First-principles data

| crystal | space group | system | theory | calculated smallest direct gap [eV] | expt. |
|---|---|---|---|---|---|
| B1 GaN | - | - | LDA+SOC | 2.822 | GaN (wurtzite, P63mc): band gap 3.4 eV (optical) |
| Ga3AlP3As | Amm2 | +2.4% uniaxial strain along [100] | PBE0@PBE | 2.544 | - |